- rhombohedral SbI3 in R-3: BLYP (remark: it relaxed far from the starting structure) volume 92.8 Å3/atom; vs observed: volume = 42.20 Å³/atom (diffraction)
- 1T-PdTe$_2$: rev-vdW-DF2 volume 24.7 Å3/atom; vs observed: volume = 23.90 Å³/atom (113 K, diffraction)
- lorandite (TlAsS$_2$): HSE06 volume 28.2 Å3/atom; vs observed: volume = 25.86 Å³/atom (diffraction)
- cubic TiBi$_{12}$O$_{20}$ in I23, cubic: B3LYP volume 17.2 Å3/atom; vs observed: volume = 16.09 Å³/atom (293 K, diffraction)
- cubic Pd$_3$Li$_2$B in P4$_3$32, cubic: r2SCANh volume 12.9 Å3/atom; vs observed: volume = 12.83 Å³/atom (diffraction)
- zinc-blende BeS: PBE volume 14.5 Å3/atom
- alamosite (PbSiO$_3$): r2SCAN0 volume 14.8 Å3/atom; vs observed: volume = 14.79 Å³/atom (diffraction)
- monoclinic Ca$_4$PrO$_{10}$B$_3$ in Cm, monoclinic: r2SCAN+D4 volume 12.7 Å3/atom; vs observed: volume = 13.05 Å³/atom (296 K, diffraction)
- smithsonite (ZnCO3) in R-3c: revPBE volume 10.1 Å3/atom; vs observed: volume = 9.39 Å³/atom (diffraction)
- ThCr2Si2-type Pd$_2$BaAs$_2$: r2SCAN volume 21.3 Å3/atom
- tetragonal rutile SnO$_2$: vdW-DF2 volume 13.2 Å3/atom; vs observed: volume = 11.91 Å³/atom (diffraction)
- 1T-ZrSe$_2$: BEEF-vdW volume 28.0 Å3/atom
- orthorhombic PdK$_2$Se$_{10}$ in Pbam, orthorhombic: HSEsol volume 28.8 Å3/atom
- Fe2P-type Pt$_2$Ge: r2SCAN0 volume 15.1 Å3/atom
- Cs2MgGe3Se8 in P212121: PBE0 volume 34.2 Å3/atom; vs observed: volume = 30.95 Å³/atom (293 K, diffraction)
- tetragonal AlNaGe in P4/nmm, tetragonal: r2SCAN+D3 volume 20.6 Å3/atom; vs observed: volume = 21.46 Å³/atom (diffraction)
- CdCl2-type CoCl2 in R-3m: RPBE (remark: it relaxed far from the starting structure) volume 27.3 Å3/atom; vs observed: volume = 21.09 Å³/atom (diffraction)
- huntite-type YAl$_3$B$_4$O$_{12}$: r2SCAN volume 9.0 Å3/atom; vs observed: volume = 9.02 Å³/atom (diffraction)
- rutile-type OsO$_2$: optB86b-vdW volume 10.7 Å3/atom; vs observed: volume = 10.75 Å³/atom (diffraction)
- monoclinic VAlTe$_2$O$_8$ in P2$_1$/c, monoclinic: LDA volume 12.0 Å3/atom; vs observed: volume = 13.05 Å³/atom (298 K, diffraction)
- cubic PbMg$_2$ in Fm$\bar{3}$m, cubic: vdW-DF3-opt2 volume 27.0 Å3/atom; vs observed: volume = 26.62 Å³/atom (diffraction)
- zinc-blende CuCl in F-43m: r2SCANh volume 19.4 Å3/atom; vs observed: volume = 19.90 Å³/atom (diffraction)
- Ru2TiSi in Fm-3m: HSE06 volume 13.1 Å3/atom
- hexagonal ZnCaOS in P6$_3$mc, hexagonal: AM05 volume 17.1 Å3/atom